Calculated properties

LiAlC4N4 (P-43m, no. 215); HSE06; calculated minimum vertical band gap: 7.805 eV; shear modulus (VRH average): 3.82 GPa; Hill-averaged Young's modulus: 10.92 GPa; C11: 28.64 GPa; C12: 24.55 GPa; C44: 5.80 GPa
Ag6Si2O7 (P2/c, no. 13), uniaxial strain ε = +1.5% along [010]; r2SCAN0; calculated minimum vertical band gap: 2.727 eV; median optical excitation energy: 8.694 eV
Ge2S3H2 (R-3, no. 148), under biaxial strain of +1.5% in the (0001) plane; MN12-SX; calculated minimum vertical band gap: 3.345 eV
Pb3CdTe4 (R-3m); HSE12+SOC; calculated minimum vertical band gap: 0.581 eV
Ge2SnSiO8 (Pmmm, no. 47), uniaxial strain ε = +2% along [001]; HSE12; calculated minimum vertical band gap: 3.953 eV
C10H12N2O8S2 (P-1), +2% biaxial strain in the (001) plane; r2SCANh; calculated minimum vertical band gap: 4.753 eV
AuInGeS4 (I-4); B1WC; calculated minimum vertical band gap: 2.054 eV
Ge2SeTe (Pmn21), +1.2% biaxial strain in the (010) plane; B1WC; calculated minimum vertical band gap: 1.207 eV
PbCO3 (Pmmn, no. 59); SCAN; calculated minimum vertical band gap: 4.037 eV; vs measured: PbCO3 (Pnma): band gap = 4.4 eV
In5AlP6 (Pm, no. 6), under biaxial strain of +1.5% in the (010) plane; PBE0-1/3; calculated minimum vertical band gap: 2.637 eV
4H-SnS2, at 4 gigapascals; TASK; calculated minimum vertical band gap: 2.208 eV; vs measured: SnS2 (P-3m1) at ambient pressure: smallest direct gap = 2.88 eV (optical measurement)
PbCd4Se5 (R3m, no. 160), in the PbCd4S5 lattice; HSE06; calculated minimum vertical band gap: 1.972 eV
B20 RuGe (P213); MS1; calculated minimum vertical band gap: 0.337 eV; vs measured: band gap = 0.15 eV (B20 cubic, ceramic, electrical resistivity)
K2Ge2F4ICl (Pm, no. 6); DD-PBE0; calculated minimum vertical band gap: 5.571 eV
AuCl3 (P21/c), +1.5% biaxial strain in the (001) plane; HSE06+D3(BJ); calculated minimum vertical band gap: 2.544 eV; median optical excitation energy: 6.055 eV
MgCdZn4O6 (P3, no. 143), under biaxial strain of -3% in the (0001) plane; evGW@r2SCAN; calculated minimum vertical band gap: 3.213 eV
KYHfTiO6 (F-43m, no. 216); GW (G0W0@PBE); calculated minimum vertical band gap: 3.791 eV
CO2 (Pbcn), at 6 GPa; TASK; calculated minimum vertical band gap: 9.025 eV
Ba2ScNbO6 (Amm2), -1.5% biaxial strain in the (010) plane; HSE06; calculated minimum vertical band gap: 2.572 eV
C32H30O8S2 (P-1); HSE06+D3(BJ); calculated minimum vertical band gap: 1.217 eV; directional harmonic mean hole mass ⟨1/m_h*⟩⁻¹: 5.428 m0
C16H11BrO (P21/c); TASK; calculated minimum vertical band gap: 2.400 eV
P2O3 (Cmc21, no. 36); HSE06 (remark: doubtful: it relaxed to a cell whose proportions differ from the given one's by over 8%); calculated minimum vertical band gap: 5.586 eV
Ga2Al4AsSb5 (P3m1, no. 156); M08-SO; calculated minimum vertical band gap: 2.724 eV
chalcopyrite AgInS2 (I-42d, no. 122), uniaxial strain ε = -1% along [110]; PBEsol; calculated minimum vertical band gap: 0.261 eV; vs measured: unstrained AgInS2 (chalcopyrite, I-42d): band gap = 1.9 eV